DFT results

HfSnS₂Se₂, 2D sheet | hybrid DFT (HSE06) | conduction band minimum below the vacuum level 6.22 eV
Ge₂N₂O [Imm2], under uniaxial strain of -1.5% in the [010] direction | HSE06@PBE | theoretical band gap E_g 3.91 eV
PbZnTe₂ [R3̄m], keeping the SnZnTe₂ lattice | DFT (PBEsol) | DOS within ~0.2 eV of E_F 0.178 states/eV per atom | average Fermi velocity 6.173 10⁵ m/s
marshite (CuI) | hybrid DFT (HSE06) | theoretical band gap E_g 2.59 eV [experiment: band gap = 2.95 eV]
ZnCdO₂ [Cm] | DFT (PBE) | minimum first-shell distance around Zn 1.973 Å | largest Zn–ligand distance in the first coordination shell 2.046 Å
BaScNiF₇ [C2/c] | PBE+U | magnetic moment 0.20 μB per atom
4H-Ag [P6₃/mmc] | DFT (PBEsol) | DOS within ~0.2 eV of E_F 0.273 states/eV per atom | average Fermi velocity 13.53 10⁵ m/s
PbTiO₃ [Amm2] | MACE-MPA-0 (machine-learned potential) | energy relative to the R3m phase -1.52 meV per atom
4H-SiC | DFT (PBEsol) | reciprocal of the direction-averaged inverse hole effective mass 0.620 m₀ [experiment: hole mass = 1 m_e (4H, 300 K)]
CrAs [P6₃/mmc] | DFT (PBE) | magnetic moment 1.22 μB per atom [experiment: CrAs (zincblende, F-43m): saturation moment per atom = 1.5 μB (film, 300 K, epitaxial on GaAs(001), field in plane, SQUID magnetometry)]
1T-SnSe₂, biaxial ε_∥ = -1.5%, (0001) plane | DFT-LDA | V/N 24.3 Å³ per atom [experiment: unstrained SnSe2 (P-3m1): volume = 25.74 Å³/atom (diffraction)]
BiCrS₂Br₂ [Pmm2], [010] axis strained by +3.6%, remaining dimensions unchanged | rev-vdW-DF2 | DOS within ~0.2 eV of E_F 0.267 states/eV per atom | near-E_F spin polarization 99.44 % | maximum local spin moment 3.023 μB | strain energy 7.668 meV per atom | uniaxial stress (tension positive) 2.659 GPa
NaFeN [P6₃mc], biaxial ε_∥ = -0.5%, (101̄0) plane | GW (G₀W₀@LDA) | theoretical band gap E_g 0.51 eV
rock salt NaBr | DFT (r2SCAN) | V/N 26.1 Å³ per atom [experiment: volume = 26.64 Å³/atom (diffraction)]
Ge2Sb2S5, sheet | DFT (PBE) | E_form -0.21 eV/atom
InAlSeTe [P3m1], biaxial ε_∥ = +1.6%, (0001) plane | DFT-LDA (remark: doubtful: the gap is so narrow that the bands may be inverted) | electron effective mass 0.08 m₀